DFT results

Formula & Symmetry & System & Functional & Remark & Result & experimental value \\
\hline
CoTi2 & Fm-3m & - & GGA-PBEsol & - & formation energy -0.04 eV per atom & - \\
rhombohedral TlBiS₂ (thallium bismuth sulfide) & R3̄m, #166 & - & PBE0@PBE & - & computed band gap 1.10 eV & band gap 0.4 eV \\
Li2PbNSb & P4/mmm & - & RPBE & - & bulk modulus 48 GPa & - \\
trigonal ordered In₀.₅Ga₀.₅N & P3m1, #156 & - & GGA-PBEsol & - & lattice constant a 3.354 Å; lattice constant c 5.500 Å; density 6.586 g/cm³; mean distance to the nearest neighbour 1.993 Å; shortest distance from In to its first shell of neighbours 2.103 Å; longest distance from In to its first shell of neighbours 2.171 Å & - \\
rock-salt MgSe & Fm3̄m, #225 & - & GGA-PBEsol & - & mean electronic relative permittivity 6.638; long-wavelength refractive index (mean over directions) 2.576; birefringence (extraordinary less ordinary index) 0.000 & electronic permittivity 5.9 (rock salt), refractive index 2.44 (rock salt, at 589 nm) \\
tetragonal CuInSn₂P₄ (copper indium tin phosphide) & I4̄, #82 & ε_[001] = -1.2%, uniaxial & GGA-PBEsol & - & volume 23.0 Å³ per atom & - \\
CsBr2F & P4/mmm & - & DFT-LDA & - & formation energy -1.69 eV per atom & - \\
trigonal ordered Ti₀.₈Zr₀.₂Se₂ & P3̄m1, #164 & constrained to the Hf₄ZrSe₁₀ lattice & PBE+D3(BJ) & - & mean distance to the nearest neighbour 2.620 Å; mean distance from the Ti site to its 6 nearest neighbours 2.602 Å & - \\
orthorhombic Li₄TiO₄ (lithium titanium oxide) & Cmcm, #63 & ε_[001] = +1%, uniaxial & PBE+U & doubtful & hole mass (harmonic mean over directions) 2.071 m_e & - \\
monoclinic Cu1 Ni1 S2 Se2 & P2/m, #10 & uniaxial ε_[001] = +1.5%, ε⊥ = 0 & GGA-PBEsol & - & mean distance to the nearest neighbour 2.303 Å; shortest distance from S to its first shell of neighbours 2.107 Å; longest distance from S to its first shell of neighbours 2.501 Å & - \\
orthorhombic CrW₂NbC₄ (chromium tungsten niobium carbide) & Pmm2, #25 & - & MACE-MPA-0 (machine-learned potential) & without LO-TO splitting & highest zone-center phonon frequency 616 cm⁻¹ & - \\
orthorhombic intermetallic Mg₂NiCd₂Zn & F222, #22 & - & r²SCAN & - & formation energy -0.11 eV per atom & - \\
SrRuO3 & I4/mcm & - & LAK & - & net magnetic moment 0.40 μB per atom & SrRuO3 (orthorhombic perovskite, Pnma): saturation moment per atom 0.28 μB \\
SrTiO3 & Amm2 & +1.5% uniaxial strain along [001] & GGA-PBEsol & - & volume 12.0 Å³ per atom & unstrained SrTiO3 (Pm-3m): volume 11.91 Å³/atom (diffraction) \\
orthorhombic ScNbH₂ (scandium niobium hydride) & Pmmm, #47 & - & r²SCAN & - & volume 11.7 Å³ per atom & - \\
cubic intermetallic SrZrFe₄ & F4̄3m, #216 & at 4 GPa & MACE-MPA-0 (machine-learned potential) & - & volume 15.7 Å³ per atom & - \\